A 2D form of WMoS2Se2 (Pmc21) (2L) was studied in rev-vdW-DF2, where its hole mass (harmonic mean over directions) equals 1.354 m_e.

Within DFT (LDA), ZrNbCo4 (F-43m) is found to have a density of states within about 0.4 eV of the Fermi level of 1.510 states/eV per atom and a largest spin moment on one atom of 0.003 μB.

Within DFT (r2SCAN), a neutral S vacancy (VS) (site 2 of 3) in Cd7S5Se2 (I-4m2) (28 atoms per supercell) is found to have a calculated widest gap near the Fermi level of 1.218 eV and a calculated gap between filled and empty levels of 1.218 eV.

Within DFT-PBEsol, Rb2NaZrOF5 (I4mm) (remark: doubtful) is found to have a hole mass (harmonic mean over directions) of 4.315 m_e.

Within DFT-PBEsol, a neutral Zr vacancy (VZr) (15-fold site) in Zr3InC (C2/m) (30 atoms per supercell) is found to have a density of states within about 0.4 eV of the Fermi level of 0.692 states/eV per atom.

Neutral Si on the Pd site (SiPd) (3-fold site) in Ru3PtPd2Si3 (Pm) (36-atom simulation cell, with respect to the elemental phases) was studied in r2SCAN+SOC (remark: doubtful: it includes the strain energy of another functional's geometry), where its formation energy equals -0.13 eV.

Within PBEsol+DMFT, V3S4 (C2/m) is found to have a largest lasting moment of a d shell in the paramagnet of 2.158 μB and a largest instantaneous moment of a d shell of 2.548 μB.

Within r2SCAN+SOC, Ca4HfNb3N8 (R-3m) is found to have a formation energy of -1.48 eV/atom.

Within DFT (LDA), Fe at the Be position (FeBe) in zinc-blende BeSe (F-43m) (sublattice concentration 1/27) is found to have a net spin moment of the cell of 4 μB and a largest spin moment on one atom of 3.015 μB.

AlGa3Se6 (Cm) was studied in hybrid DFT (HSE06), where its volume equals 28.4 Å³/atom.

Sc4IrBi2 (I4/mcm) was studied in MACE-MPA-0 (machine-learned potential), where its formation energy equals -0.75 eV/atom.

RbAgI2 (I-4m2) was studied in r2SCAN+SOC, where its mean electron effective mass equals 0.27 m_e.

Within hybrid DFT (HSE06), BaAlAs2O8 (P-3m1) is found to have a calculated band gap of 0.00 eV.

A neutral Cs vacancy (VCs) in CsCdCl2Br (P4/mmm) (40-atom simulation cell, with respect to the elemental phases) was studied in DFT (r2SCAN), where its formation energy equals 5.87 eV.

Within SCAN, Y2Fe2CSi2 (C2/m) is found to have a density of states within about 0.4 eV of the Fermi level of 0.435 states/eV per atom.

TaW4N5 (Cm) was studied in BLYP, where its density of states within about 0.4 eV of the Fermi level equals 0.466 states/eV per atom.

Within HSEsol, the (1 1 0) surface plane of Co5Ga4Al (P4/mmm) (6.0 Å thick film) is found to have a work function of 4.82 eV.

Co4N (Pm-3m) was studied in DFT (r2SCAN), where its density of states within about 0.4 eV of the Fermi level equals 0.869 states/eV per atom, its spin polarisation near the Fermi level equals -78.50 % and its largest spin moment on one atom equals 2.099 μB. When Co4N (Pm-3m) is measured, the ordered moment is 1.48 μB (film, for Co, 300 K, XMCD).

The (0 1 0) surface plane of Hf3NbCN2 (Imm2) (4.5 Å thick film) was studied in vdW-DF-cx, where its work function equals 2.83 eV.

Y2ZnAl (Amm2) was studied in optPBE-vdW, where its density of states within about 0.4 eV of the Fermi level equals 1.036 states/eV per atom.

Within MACE-MPA-0+D3(BJ) (machine-learned potential), ScTaO4 (P2/m) is found to have a formation energy of -3.18 eV/atom.

La3Ag2Al7 (R-3m) was studied in DFT (r2SCAN), where its density equals 5.385 g/cm³, its mean distance to the nearest neighbour equals 2.862 Å, its lattice constant a equals 5.701 Å, its lattice constant c equals 26.99 Å and its mean distance from La to its 16 nearest neighbours equals 3.429 Å.

Within hybrid DFT (HSE06), Ga8AsSb7 (Amm2) is found to have a calculated widest gap near the Fermi level of 0.705 eV and a calculated gap between filled and empty levels of 0.705 eV.

A neutral Sr vacancy (VSr) in Sr2InSbO6 (C2/m) (30-atom simulation cell, with respect to the elemental phases) was studied in DFT (r2SCAN), where its formation energy equals 10.09 eV.